Simulation summary

Task: estimate the HSE03 result for delafossite ScCuO2 [R-3m].
Answer: computed band gap 3.4 eV
As measured, ScCuO2 (R-3m) has an optical gap of 3.88 eV (3-layer polytype, powder, UV-vis absorption spectra).

Q: What does r²SCAN give for HfTiGe2O8 [I-4] (at 4 GPa)?
A: The static dielectric constant is 22.

Q: What does SevenNet-0 (machine-learned potential) give for NaRhF6 [R-3] (-2.4% isotropic strain within the (0001) plane) (remark: doubtful: it relaxed to a cell whose proportions differ from the given one's by over 8%; without LO-TO splitting)?
A: The highest zone-center phonon frequency is 603 cm-1.

Task: estimate the GGA-PBEsol result for Pt2CuAl3 [P-3m1].
Answer: elastic constant C33 295.7 GPa, elastic constant C44 44.46 GPa, Drude plasma energy (mean over directions) 6.116 eV, Drude plasma energy (in the basal plane) 6.711 eV, Drude plasma energy (along c) 4.707 eV and resistivity times mean free path, ρλ (mean over directions) 13.36 10⁻¹⁶ Ω m²

Task: estimate the r²SCAN result for Y6Co4NiPd [I4/mmm].
Answer: net magnetic moment 0.2 μB/atom

Q: What does GGA-PBEsol give for HfNbCN [P-6m2]?
A: The formation energy is -1.2 eV/atom.

Task: estimate the HSE result for NaLaOsH6 [F-43m].
Answer: bulk modulus 65 GPa

Q: What does GGA-PBEsol give for CaMnCr4Se8 [F-43m] (-1% uniaxial strain along [111]) (remark: without LO-TO splitting)?
A: The highest zone-center phonon frequency is 289 cm-1.

Q: What does r²SCAN give for Mg4RhPd2Au [R-3m] (+2% [0001] uniaxial strain, lateral dimensions fixed)?
A: The computed band gap is 0.0 eV.

Task: estimate the r²SCAN result for ZnHfSiO5 [C2/c].
Answer: mean distance from the Zn site to its 5 nearest neighbours 2.181 Å

Q: What does DFT-LDA give for Si3As4 [Fd-3m]?
A: The density of states within about 0.4 eV of the Fermi level is 0.432 states/eV per atom.

Task: estimate the r²SCAN result for C54 TiSi2 [Fddd].
Answer: density of states within about 0.2 eV of the Fermi level 0.344 states/eV per atom, Drude plasma energy (mean over directions) 5.303 eV and resistivity times mean free path, ρλ (mean over directions) 12.22 10⁻¹⁶ Ω m²
In the lab, it shows a plasma energy of 4.2 eV (Drude fit to optical constants).

Task: estimate the MACE-MPA-0+D3(BJ) (machine-learned potential) result for LiScNiPb [F-43m].
Answer: lowest optical phonon at the zone centre (negative if imaginary) 172.5 cm⁻¹

Q: What does vdW-DF2 give for Cd4HgS2Se3 [R3m]?
A: The volume is 31 Å³/atom.

Task: estimate the HSE result for Ag7Sn [Fm-3m] (+1% isotropic strain within the (111) plane).
Answer: density of states within about 0.2 eV of the Fermi level 0.262 states/eV per atom, energy relative to the unstrained cell 1.559 meV/atom and mean in-plane stress, positive in tension 1.343 GPa

Q: What does r²SCAN give for SrPtZnAl2 [I4mm]?
A: The formation energy is -0.7 eV/atom.

Task: estimate the HSE result for Be3CdTe4 [P-43m] (remark: without LO-TO splitting).
Answer: highest zone-center phonon frequency 479 cm-1

Q: What does PBEsol+DMFT give for Ti2Ga [P-62m]?
A: The largest lasting moment of a d shell in the paramagnet is 0.172 μB, the largest instantaneous moment of a d shell is 1.669 μB and the mass enhancement of the quasiparticles is 1.218.

Task: estimate the GGA-PBEsol result for HgCdC4N4S4 [I-4] (-1.5% uniaxial strain along [100]) (remark: doubtful: the cell isn't fully relaxed).
Answer: lowest optical phonon at the zone centre (negative if imaginary) 30.34 cm⁻¹, mean electronic relative permittivity 3.429 and long-wavelength refractive index (mean over directions) 1.852
In the lab, unstrained HgCdC4N4S4 (I-4) shows a refractive index of 1.9543 (single crystal, at 706.5 nm, in the basal plane, 293 K).

Task: estimate the r2SCAN+SOC result for TiNb2CN2 [I4mm].
Answer: formation energy -1.2 eV/atom

Q: What does LDA+SOC give for Y2C [P-3m1] (remark: doubtful: it includes the strain energy of another functional's geometry)?
A: The formation energy is -0.3 eV/atom.

Q: What does BEEF-vdW give for RuPt3 [Pmmm] (constrained to the RuIr3 lattice)?
A: The density of states within about 0.2 eV of the Fermi level is 1.318 states/eV per atom.

Q: What does GGA-PBEsol give for YNiAl2 [P4/mmm] (remark: doubtful: the cell and its end members may not have kept one structure)?
A: The energy of mixing from YAl and NiAl in the Pm-3m structure is 240.4 meV/atom.

Task: estimate the mBEEF result for MgScB4 [Pmmm] (superlattice period 1 + 1).
Answer: formation energy -0.5 eV/atom

Q: What does GGA-PBEsol give for SrCa2Al [P4/mmm]?
A: The computed band gap is 0.0 eV.

Q: What does EAM (force field) give for NiAu4Cu [P4/mmm]?
A: The volume is 15 Å³/atom.

Q: What does HISS give for tetragonal YC2 [I4/mmm] (-1% uniaxial strain along [110])?
A: The volume is 14 Å³/atom.
In experiments on unstrained YC2 (I4/mmm), the volume is 13.95 Å³/atom (diffraction).

Q: What does r2SCAN+SOC give for Cs3Ag2Cl2Br3 [I4/mmm] (uniaxial [110] strain of +2%)?
A: The energy relative to the unstrained cell is 1.453 meV/atom and the uniaxial stress, positive in tension is 0.606 GPa.

Q: What does r²SCAN give for MgBeZn4Se2Te4 [Cm]?
A: The static dielectric constant is 10.

Q: What does mTASK give for 1T-PtSe2 [P-3m1]?
A: The computed band gap is 0.0 eV.
Experiment gives PtSe2 (1T, P-3m1) a band gap of 0.62 eV (film, bilayer, scanning tunneling spectroscopy).

Q: What does r²SCAN give for MgZn3O4 [Pmm2]?
A: The computed smallest direct gap is 1.711 eV.
As measured, Mg0.25Zn0.75O (alloy, wurtzite, P63mc) has a band gap of 3.8 eV (film, 300 K, optical absorption).

Q: What does SevenNet-0 (machine-learned potential) give for Sr2LuPO6 [Fm-3m]?
A: The bulk modulus is 185 GPa.